Simulation summary

orthorhombic Y$_{2}$MgO$_{4}$ [Imm2, No. 44]; r2SCAN; E$_{form}$: -3.5 eV/atom
Ni2TiSiO6 [P-1]; r2SCAN+U; E$_{form}$: -2.4 eV/atom
tetragonal LaMn$_{2}$SnBi$_{5}$ [P4/nmm, No. 129]; r2SCAN+rVV10; E$_{form}$: -0.2 eV/atom
tetragonal Sr$_{2}$Ge$_{3}$ [P4$_{1}$2$_{1}$2, No. 92]; r2SCAN; E$_{form}$: -0.6 eV/atom
insoluble anhydrite (calcium sulfate); r2SCAN; E$_{form}$: -2.4 eV/atom [lab value: formation enthalpy = -1434 kJ/mol (high-temperature oxide melt solution calorimetry)]
orthorhombic LaSc$_{2}$N$_{3}$ [Immm, No. 71]; r2SCAN; E$_{form}$: -1.8 eV/atom
LaYb2N3 [P63/mmc]; r2SCAN; E$_{form}$: -1.5 eV/atom
cubic triiron aluminide [Pm$\bar{3}$m, No. 221]; r2SCAN; E$_{form}$: -0.1 eV/atom [lab value: Fe3Al (Fm-3m): formation enthalpy = -78 kJ/mol (assessed experimental data)]
orthorhombic V$_{4}$Mo$_{7}$ReN$_{16}$ [Pmm2, No. 25]; PBEsol; E$_{form}$: -0.7 eV/atom
monoclinic Sc(AsF$_{6}$)F$_{2}$ [P2$_{1}$, No. 4]; r2SCAN+rVV10; E$_{form}$: -3.1 eV/atom
rhombohedral AuScO [R$\bar{3}$m, No. 166]; r2SCAN; E$_{form}$: -2.3 eV/atom
tetragonal Li$_{2}$Mn$_{3}$Ga$_{2}$Te$_{8}$ [P$\bar{4}$, No. 81]; r2SCAN; E$_{form}$: -0.5 eV/atom
trigonal ordered Be$_{3}$As$_{0.5}$P$_{1.5}$ [P$\bar{3}$m1, No. 164]; r2SCAN; E$_{form}$: -0.2 eV/atom
tetragonal CaScCF [P4/nmm, No. 129]; r2SCAN; E$_{form}$: -1.7 eV/atom
eta-manganese(II) nitride [I4/mmm, No. 139]; r2SCAN; E$_{form}$: -0.6 eV/atom [lab value: formation enthalpy = -191.6 kJ/mol (η, 298 K)]
orthorhombic Na$_{2}$Mg$_{3}$Pb$_{2}$ [Pmma, No. 51]; r2SCAN; E$_{form}$: -0.1 eV/atom
orthorhombic CoCrMoO$_{4}$ [Imma, No. 74]; r2SCAN+U; E$_{form}$: -1.9 eV/atom
Ru5B2 [P63/mmc]; r2SCAN; E$_{form}$: -0.1 eV/atom
Al3CrO6 [P321]; r2SCAN+U; E$_{form}$: -3.1 eV/atom
orthorhombic Rb$_{3}$LiMn$_{2}$ScF$_{11}$ [Fmmm, No. 69]; r2SCAN+U; E$_{form}$: -3.3 eV/atom
monoclinic Cu$_{3}$SiO$_{4}$ [C2, No. 5]; HSE06; E$_{form}$: -1.3 eV/atom
monoclinic La$_{2}$CuTi$_{2}$O$_{8}$ [Pc, No. 7]; HSE06; E$_{form}$: -2.9 eV/atom
MnCrSiO4 [P21/c]; r2SCAN+U; E$_{form}$: -2.4 eV/atom
cubic Co$_{8}$Ni$_{15}$B$_{6}$ [Fm$\bar{3}$m, No. 225]; r2SCAN; E$_{form}$: -0.1 eV/atom